First-principles data

crystal  symmetry  system  theory  remark  result  measured
VZrC2  #129  -  DFT-PBEsol  -  computed band gap 0.0 eV  -
Sr2TiRuO6  #87  +0.8% biaxial strain parallel to (001)  DFT-PBE  -  density of states within about 0.2 eV of the Fermi energy 0.250 states/eV per atom; spin polarization ratio near the Fermi energy -78.89 %; largest atomic spin magnetic moment 1.371 μ_B; E_strain 1.291 meV per atom; half-trace of the in-plane stress tensor (compression negative) 2.350 GPa  -
GeSb2SeTe3  #44  -  PET-OMAD-S (machine-learned potential)  without LO-TO splitting  highest Γ-point phonon frequency 203 cm-1  -
AlPb2TaO6  #225  -  DFT-PBEsol  -  formation energy from the elements -2.3 eV/atom  -
TaNbCo4  F-43m  spins ferromagnetic  AM05  doubtful  magnetic moment per atom 0.1 μB per atom  -
FeNiO2  #12  -  PBE+U  -  magnetic moment per atom 0.0 μB per atom  -
TiSiC2  #156  -  DFT-PBE  -  bulk modulus 180 GPa  -
CuGa5Se8  P-42m  -  PET-MAD-S 1.6 (machine-learned potential)  -  average volume per atom 24 Å3/atom  -
Sc2SiGeO7  #8  -  DFT-PBEsol  -  electron effective mass 2.20 m₀  -
orthorhombic indium monosulfide  -  initial symmetry Pnnm  DFT-r2SCAN  doubtful: it relaxed to a cell whose proportions differ from the given one's by over 8%  average volume per atom 25 Å3/atom  volume 23.29 Å³/atom (diffraction)
PtNi3Si4  #146  -  WC  -  density of states within about 0.2 eV of the Fermi energy 0.404 states/eV per atom  -
SnZrSe4  #82  +3% biaxial strain parallel to (001), zero out-of-plane strain  DFT (LDA)  -  computed smallest direct gap 0.985 eV  -